DFT results

Rh2O3(II)-type gallium oxide, uniaxial strain ∥ [001]: -2% by HSE06 (remark: without LO-TO splitting) → top optical phonon 767 cm-1; vs expt.: unstrained Ga2O3 (monoclinic beta, C2/m): highest zone-centre phonon = 766.9 cm⁻¹ (single crystal, 293 K, polarized micro-Raman)
InNi3Sn2 [P6/mmm] by SG4 (remark: without LO-TO splitting) → top optical phonon 258 cm-1